First-principles data

- Rb3Mo2Cl9 (R3m): r2SCAN+rVV10 volume per atom 26 Å³ per atom; vs experiment: Rb3Mo2Cl9 (P63/mmc): volume 27.00 Å³/atom (diffraction)
- KFeF3 (R-3m): r2SCAN volume per atom 14 Å³ per atom; vs experiment: KFeF3 (Pm-3m): volume 13.98 Å³/atom (diffraction)
- K<sub>2</sub>CuInCl<sub>6</sub> (Fm-3m, no. 225): r2SCAN+rVV10 volume per atom 25 Å³ per atom
- AcB<sub>6</sub> (Pm-3m, no. 221), without spin polarization: PBE volume per atom 11 Å³ per atom
- Ruddlesden–Popper antiperovskite Li<sub>7</sub>O<sub>2</sub>Br<sub>3</sub>: PBE volume per atom 14 Å³ per atom; vs experiment: volume 14.66 Å³/atom (diffraction)
- Rb<sub>5</sub>Sc<sub>3</sub>Mo<sub>2</sub>S<sub>10</sub> (C2/m, no. 12): r2SCAN+rVV10 volume per atom 23 Å³ per atom
- Zr<sub>6</sub>VPb (Pm-3, no. 200): PBE volume per atom 22 Å³ per atom
- Hf(TeO<sub>3</sub>)F<sub>2</sub> (P-1, no. 2): r2SCAN+D4 volume per atom 12 Å³ per atom
- GdS<sub>2</sub> (P2<sub>1</sub>/c, no. 14): PBE volume per atom 21 Å³ per atom
- orthorhombic LaInO<sub>3</sub>: PBE volume per atom 14 Å³ per atom; vs experiment: volume 13.97 Å³/atom (295 K, diffraction)
- RbPbF<sub>3</sub> (R3c, no. 161): HSE06+D3 volume per atom 20 Å³ per atom
- 4H hexagonal perovskite BaCrO<sub>3</sub>: r2SCAN+U volume per atom 13 Å³ per atom
- Cs<sub>2</sub>HgTe<sub>2</sub> (I4/mmm, no. 139): PBE volume per atom 59 Å³ per atom
- Ca2La7Cu2Sb9 (P-3): PBE volume per atom 32 Å³ per atom
- (POCl<sub>3</sub>)<sub>2</sub>(Cl<sub>2</sub>) (P-1, no. 2): r2SCAN+D4 volume per atom 26 Å³ per atom
- NaPO2F2 (Pnma): PBE0 volume per atom 15 Å³ per atom